First-principles data

DFT (PBEsol) run on Sr2MnPbTe4 [P2/m] (remark: without LO-TO splitting) finished: highest phonon wavenumber at q = 0 (without LO–TO splitting) = 144 cm^-1
PET-OMAD-S (machine-learned potential) run on BeAg2GeTe4 [I-42m], in the BeAg2SnTe4 lattice (remark: without LO-TO splitting) finished: highest phonon wavenumber at q = 0 (without LO–TO splitting) = 409 cm^-1
DFT (PBEsol) run on tellurium (Te) [P3_121] (remark: doubtful: it relaxed to a cell whose proportions differ from the given one's by over 8%; without LO-TO splitting) finished: highest phonon wavenumber at q = 0 (without LO–TO splitting) = 126 cm^-1 [expt.: highest zone-centre phonon = 142 cm⁻¹ (crystalline tellurium, Raman scattering)]
PET-MAD-S 1.6 (machine-learned potential) run on TaVMoRu [P4mm], +0.5% (100) biaxial strain (remark: without LO-TO splitting) finished: highest phonon wavenumber at q = 0 (without LO–TO splitting) = 273 cm^-1
DFT (r2SCAN) run on Ba3Mn2O5 [Immm] (remark: not the ground state; without LO-TO splitting) finished: highest phonon wavenumber at q = 0 (without LO–TO splitting) = 508 cm^-1
PET-OMAD-S (machine-learned potential) run on MgRhZn [Amm2], (100) plane strained biaxially by +3%, remaining dimensions unchanged (remark: without LO-TO splitting) finished: highest phonon wavenumber at q = 0 (without LO–TO splitting) = 311 cm^-1
PET-OMat-S (machine-learned potential) run on ScZr2MgN [P4/mmm], (001) plane strained biaxially by +2.4%, remaining dimensions unchanged (remark: without LO-TO splitting) finished: highest phonon wavenumber at q = 0 (without LO–TO splitting) = 492 cm^-1
DFT (r2SCAN) run on Sn4GeTe5 [I4], +3.38% shear strain between [100] and [001] (remark: doubtful: the cells may differ in a second way, such as a distortion that only some of them made, so their differences needn't come from the stated change; without LO-TO splitting) finished: highest phonon wavenumber at q = 0 (without LO–TO splitting) = 139 cm^-1
PET-OMat-S (machine-learned potential) run on LaSc2Ni [P4/mmm] (remark: without LO-TO splitting) finished: highest phonon wavenumber at q = 0 (without LO–TO splitting) = 223 cm^-1
MACE-MPA-0 (machine-learned potential) run on YLuAgO2 [I4mm] (remark: without LO-TO splitting) finished: highest phonon wavenumber at q = 0 (without LO–TO splitting) = 459 cm^-1
DFT-LDA run on WSi [P4/nmm], ε_[100] = +2%, uniaxial (remark: without LO-TO splitting) finished: highest phonon wavenumber at q = 0 (without LO–TO splitting) = 386 cm^-1
PET-OMAD-S (machine-learned potential) run on Cs4OI2 [I4/mmm] (remark: without LO-TO splitting) finished: highest phonon wavenumber at q = 0 (without LO–TO splitting) = 201 cm^-1
DFT (r2SCAN) run on MoIr5 [Cmmm], at 16 GPa (remark: without LO-TO splitting) finished: highest phonon wavenumber at q = 0 (without LO–TO splitting) = 248 cm^-1
DFT (r2SCAN) run on Nb2Pt [I4/mcm], at 12 GPa (remark: without LO-TO splitting) finished: highest phonon wavenumber at q = 0 (without LO–TO splitting) = 288 cm^-1
SevenNet-l3i5 (machine-learned potential) run on LuCoH6 [R-3m] (remark: without LO-TO splitting) finished: highest phonon wavenumber at q = 0 (without LO–TO splitting) = 2051 cm^-1
PET-OMat-S (machine-learned potential) run on delta-Al3Ni2 [P-3m1] (remark: without LO-TO splitting) finished: highest phonon wavenumber at q = 0 (without LO–TO splitting) = 376 cm^-1
PET-OMat-S (machine-learned potential) run on VPdS2 [P-6m2] (remark: without LO-TO splitting) finished: highest phonon wavenumber at q = 0 (without LO–TO splitting) = 500 cm^-1
SevenNet-l3i5 (machine-learned potential) run on YAl2Ga2N5 [R3m] (remark: without LO-TO splitting) finished: highest phonon wavenumber at q = 0 (without LO–TO splitting) = 743 cm^-1
DFT-LDA run on ScYN2 [P4/nmm] (remark: without LO-TO splitting) finished: highest phonon wavenumber at q = 0 (without LO–TO splitting) = 620 cm^-1
HISS run on CaIn2SnO6 [R3], at 3 GPa (remark: without LO-TO splitting) finished: highest phonon wavenumber at q = 0 (without LO–TO splitting) = 676 cm^-1
DFT (PBEsol) run on Sr2N2Cl [C2/c], -2% (001) biaxial strain (remark: without LO-TO splitting) finished: highest phonon wavenumber at q = 0 (without LO–TO splitting) = 1303 cm^-1
HISS run on Ba3SrTa2O9 [P-3m1], (10-10) plane strained biaxially by +2.4%, remaining dimensions unchanged (remark: without LO-TO splitting) finished: highest phonon wavenumber at q = 0 (without LO–TO splitting) = 847 cm^-1
vdW-DF2 run on C3H12GaN [R3m] (remark: without LO-TO splitting) finished: highest phonon wavenumber at q = 0 (without LO–TO splitting) = 3047 cm^-1
DFT (PBEsol) run on Mn2AlB2 MAB phase [Cmmm], +1% biaxial strain in the (001) plane (remark: without LO-TO splitting) finished: highest phonon wavenumber at q = 0 (without LO–TO splitting) = 899 cm^-1